Simulation summary

As measured, Fe (Im-3m) has a saturation moment per atom of 2.2 μB (bcc). LDA predicts that bcc Fe in Im-3m has a net moment of 2.1 μB per atom. HSE06@PBE gives orthorhombic ordered Ge<sub>0.5</sub>Si<sub>0.5</sub>O<sub>2</sub> in #69 (at 4 GPa) a calculated smallest direct gap of 6.391 eV. PET-OMAD-S (machine-learned potential) gives tetragonal Sn<sub>2</sub>HgN<sub>2</sub> in #99 an energy of formation of 0.6 eV per atom. GGA-PBEsol predicts that rhombohedral BAl<sub>7</sub>P<sub>8</sub> in #160 has a volume of 19 Å³ per atom. PBE+D3(BJ) gives CuAu-ordered Ga<sub>0.5</sub>Al<sub>0.5</sub>As in #115 (+3% uniaxial strain along [100], other dimensions held) a mean electron mass of 0.15 electron masses. HSE gives Hg3ZnS2Se2 in P3m1 a calculated smallest direct gap of 0.440 eV. LAK gives orthorhombic KScTi<sub>2</sub>O<sub>6</sub> in #25 (remark: doubtful: it includes the strain energy of another functional's geometry) an energy of formation of -3.3 eV per atom. MACE-MPA-0 (machine-learned potential) gives monoclinic NiAl<sub>2</sub>B<sub>6</sub> in #12 a bulk modulus of 224 GPa. GGA-PBE gives tetragonal NaMnBi in #129 (+1.5% biaxial strain in the (110) plane, other dimensions held) a calculated smallest direct gap of 0.452 eV. MACE-MPA-0+D3(BJ) (machine-learned potential) gives Zr3GeO8 in Cmmm a lowest optical phonon at the zone centre (negative if imaginary) of 63.59 cm⁻¹. Measurements on InSb (F-43m) find a volume of 33.85 Å³/atom (diffraction). r²SCAN predicts that zinc blende InSb has a volume of 35 Å³ per atom. GGA-PBE predicts that trigonal ordered Cd<sub>0.5</sub>Zn<sub>0.5</sub>S in #156 (+1.5% uniaxial strain along [1-100]) has a volume of 23 Å³ per atom. In the lab, BaRuO3 (Pm-3m) shows a saturation moment per atom of 0.16 μB (3C cubic perovskite). HSEsol predicts that cubic perovskite BaRuO<sub>3</sub> in #221 has a net moment of 0.4 μB per atom. PET-MAD-S 1.6 (machine-learned potential) gives Ti2CSn MAX phase in P63/mmc (+1.6% biaxial strain in the (0001) plane, other dimensions held) a lowest optical phonon at the zone centre (negative if imaginary) of 56.18 cm⁻¹. GGA-PBE predicts that tetragonal ordered AgCl<sub>0.8</sub>Br<sub>0.2</sub> in #139 has an energy of formation of -0.5 eV per atom. GGA-PBE predicts that NaAgS in Pnma has an energy of formation of -0.5 eV per atom. PET-OMAD-S (machine-learned potential) gives rhombohedral ordered Ge<sub>0.125</sub>Si<sub>0.875</sub>C in #160 an energy of formation of -0.2 eV per atom. GGA-PBE gives tetragonal HfGeO<sub>4</sub> in #115 (on the lattice of HfTiO4) a lowest optical phonon at the zone centre (negative if imaginary) of -114.9 cm⁻¹. PET-OMat-S (machine-learned potential) gives tetragonal ordered Hf<sub>0.5</sub>Zr<sub>0.5</sub>N in #123 (P4/mmm order with 22% unlike pairs) an energy of formation of -1.8 eV per atom. Experimentally, AgBr (Fm-3m) has a hole mass of 1.1 m_e (polaron mass, cyclotron resonance). GLLB-SC gives rock salt AgBr a hole mass (harmonic mean over directions) of 0.606 m_e. LAK gives Ti4CrC5 in R-3m (-0.5% biaxial strain in the (0001) plane) a density of states within about 0.2 eV of the Fermi level of 0.241 states/eV per atom, a spin polarisation near the Fermi level of 49.52 % and a largest spin moment on one atom of 2.074 μB. PET-OMat-S (machine-learned potential) gives orthorhombic CaMnAsBr in #25 (remark: not the ground state; without LO-TO splitting) a top optical phonon of 288 cm⁻¹. GGA-PBE gives LaNbO4 in I41/a (+1% biaxial strain in the (001) plane) a strain normal to the (001) plane of -0.877 %. GGA-PBEsol predicts that orthorhombic AlBAs<sub>2</sub> in #24 (-3% uniaxial strain along [001], other dimensions held) has a mean electron mass of 0.34 electron masses.